DFT results

HSE06 gives Cs₂AgF₄ [Cmce] a volume of 22.2 A^3/atom. Measurements on Cs2AgF4 (I4/mmm) find a volume of 21.27 Å³/atom (diffraction).